1. CaFeOS [Cmc21], -1% biaxial strain in the (001) plane: PBE unit cell dimension a 3.708 Å, b lattice parameter 6.450 Å, lattice constant c 11.21 Å, ρ 3.566 g/cm³, mean nearest-neighbour distance 2.076 Å, shortest center-to-vertex distance in the O coordination polyhedron 1.882 Å
2. InAlPSb [R3m], -1% biaxial strain in the (0001) plane: LDA unit cell dimension a 4.145 Å, lattice constant c 21.05 Å, ρ 4.685 g/cm³, mean nearest-neighbour distance 2.527 Å, shortest center-to-vertex distance in the Al coordination polyhedron 2.474 Å, longest center-to-vertex distance in the Al coordination polyhedron 2.636 Å
3. F10 Ni1 O2 Sn3 [C2/m, monoclinic]: PBE+U unit cell dimension a 9.391 Å, b lattice parameter 6.527 Å, lattice constant c 8.505 Å, cell angle beta (conventional cell) 123.4 deg
4. Bi1 Cd1 P1 Ru1 [R3m, rhombohedral]: PBE unit cell dimension a 3.602 Å, lattice constant c 23.64 Å, ρ 8.505 g/cm³, mean nearest-neighbour distance 2.634 Å
5. zinc-blende CuCl [F-43m]: PBE unit cell dimension a 5.440 Å, ρ 4.085 g/cm³, mean nearest-neighbour distance 2.356 Å; vs experiment: a = 5.41 Å (zincblende (B3), 298 K), density 4.14 g/cm³ (γ, zincblende)
6. CsAs4F13 [I-4]: PBEsol (remark: doubtful) unit cell dimension a 9.571 Å; vs experiment: a = 9.568, c = 6.726 Å (200 K, diffraction)
7. Fe1 Ge2 La1 Pt1 [I-4m2, tetragonal], (001) in-plane biaxial strain of -3%: PBE unit cell dimension a 4.192 Å, lattice constant c 10.63 Å, ρ 9.517 g/cm³, mean nearest-neighbour distance 2.636 Å, shortest center-to-vertex distance in the Ge coordination polyhedron 2.483 Å, longest center-to-vertex distance in the Ge coordination polyhedron 2.650 Å
8. cubic BaNbO3, pressure: 6 GPa: PBE unit cell dimension a 4.082 Å, ρ 6.795 g/cm³, mean nearest-neighbour distance 2.210 Å, ⟨d⟩ from the Nb site to its 6 NNs 2.041 Å; vs experiment: BaNbO3 (perovskite, Pm-3m) at ambient pressure: a = 4.093 Å (second of two samples, powder diffraction)
9. Sb2Se2Te [R-3m], +3% biaxial strain in the (0001) plane: PBE+D3(BJ) unit cell dimension a 4.232 Å, lattice constant c 27.63 Å, ρ 6.151 g/cm³, mean nearest-neighbour distance 2.908 Å, shortest center-to-vertex distance in the Te coordination polyhedron 3.157 Å, longest center-to-vertex distance in the Te coordination polyhedron 3.157 Å; vs experiment: unstrained Sb2Se2Te (tetradymite type, R-3m): a = 4.105 Å
10. Al1 As2 B1 [I2_12_12_1, orthorhombic], uniaxially strained by -3% along [001]: r2SCAN unit cell dimension a 5.298 Å, b lattice parameter 5.400 Å, lattice constant c 19.84 Å, ρ 4.392 g/cm³, mean nearest-neighbour distance 2.192 Å, shortest center-to-vertex distance in the As coordination polyhedron 2.112 Å
11. Mn11Fe12C6 [Fm-3m]: PBE unit cell dimension a 10.37 Å
12. Fe2 Ni3 Pd1 Pt2 [Pmm2, orthorhombic]: PBEsol unit cell dimension a 3.630 Å, b lattice parameter 3.708 Å, lattice constant c 7.435 Å, ρ 13.02 g/cm³, mean nearest-neighbour distance 2.556 Å, shortest center-to-vertex distance in the Ni coordination polyhedron 2.548 Å
13. Pb5S3Te2 [R-3m], -0.8% biaxial strain in the (0001) plane: PBEsol unit cell dimension a 4.290 Å, lattice constant c 53.37 Å, ρ 8.126 g/cm³, mean nearest-neighbour distance 3.007 Å, shortest center-to-vertex distance in the Te coordination polyhedron 3.182 Å, longest center-to-vertex distance in the Te coordination polyhedron 3.185 Å
14. Cd2 S1 Se1 [P-4m2, tetragonal], (001) in-plane biaxial strain of -3%: PBEsol unit cell dimension a 4.088 Å, lattice constant c 6.215 Å, ρ 5.368 g/cm³, mean nearest-neighbour distance 2.547 Å, shortest center-to-vertex distance in the Cd coordination polyhedron 2.525 Å, longest center-to-vertex distance in the Cd coordination polyhedron 2.612 Å
15. Nb1 Sc1 Te4 [P-6m2, hexagonal]: PBE+D3(BJ) unit cell dimension a 3.654 Å, lattice constant c 14.01 Å, ρ 6.644 g/cm³, mean nearest-neighbour distance 2.853 Å
16. Co2NiGe [Fm-3m]: PBEsol unit cell dimension a 5.605 Å, ρ 9.399 g/cm³, mean nearest-neighbour distance 2.427 Å